Calculated properties

crystal; symmetry; system; theory; computed energy band gap [eV]; experimental value
demicheleite-(Br) (BiSBr); Pnma; -; revPBE+D3(BJ); 1.95; optical gap 1.96 eV (optical absorption)
orthorhombic platinum silicide Pt7Si4; #44; at p = 2 GPa; optB88-vdW; 0.00; -
rhombohedral SiC; #166; -; HSE06@PBE; 1.15; SiC (4H polytype, P63mc): band gap 3.26 eV
gamma-Si3N4; #227; -; BLYP; 3.62; band gap 4.8 eV (cubic spinel, powder, soft X-ray absorption and emission spectroscopy)
rhombohedral potassium rubidium copper oxide KRbCu2O3; #166; -; GGA-PBE; 0.00; -
stishovite (SiO2); P42/mnm; -3% uniaxial strain along [100]; GW (G₀W₀@PBE); 8.13; unstrained SiO2 (P42/mnm): optical gap 8.75 eV (single crystal, 290 K, optical absorption threshold)
10H-ZnS; #186; biaxially strained by +1.5% in the (0001) plane; PW91; 2.05; unstrained ZnS (phase not stated): band gap 3.66 eV (300 K, direct)
zinc-blende BP; -; -; HSEsol; 1.91; band gap 2.0 eV (zinc blende)
rhombohedral erbium thallium selenide ErTlSe2; #166; -; GGA-PBEsol; 0.00; -
tetragonal cobalt oxide CoO; #119; -; PBEsol+U; 0.52; -
rhombohedral rubidium platinum palladium fluoride Rb4PtPdF12; #166; -; GGA-PBEsol; 1.50; -
monoclinic B6P5As; #8; -; HSEsol; 1.84; -
rhombohedral scandium indium nitride Sc3InN4; #166; -; WC; 0.63; -
In3GaP4; R3m; -; RPBE; 0.39; In0.75Ga0.25P (P63mc): band gap 1.6 eV (nanostructure, 10 K, photoluminescence assigned to band-to-band emission)
YMn3Nb3Ge6; P6mm; +1.6% biaxial strain in the (0001) plane; vdW-DF-C09; 0.00; -
wurtzite AlAs; #186; biaxially strained by +1.5% in the (0001) plane; GLLB-SC; 2.76; unstrained AlAs (F-43m): band gap 2.2 eV (298 K)
sinoite (Si2N2O); -; -; GGA-PBE; 5.32; -
orthorhombic lead titanium ruthenium oxide Pb2TiRuO6; #25; biaxially strained by +1.6% in the (001) plane; vdW-DF-cx; 0.00; -
tin zirconium fluoride SnZrF6; -; two-dimensional (2D) nanosheet, strained -0.5% along both in-plane axes; GGA-PBEsol; 4.96; -
NbPtP2F2; P3m1; at 1.5 GPa; r2SCAN+rVV10; 0.00; -
rhombohedral HgSbS2; #166; at the lattice parameters of AuSbS2; r²SCAN; 0.00; -
monoclinic magnesium zinc oxide MgZn2O3; #8; +3.6% biaxial strain in (100), no Poisson relaxation; LDA; 1.34; MgZn2O3 (alloy, P63mc): band gap 3.99 eV (film, optical transmission)
monoclinic Ge4S2SeTe; #6; biaxially strained by +2% in the (001) plane; LDA; 0.58; -
Al8Se5S3; Pm; -; HSE06@PBE; 1.88; -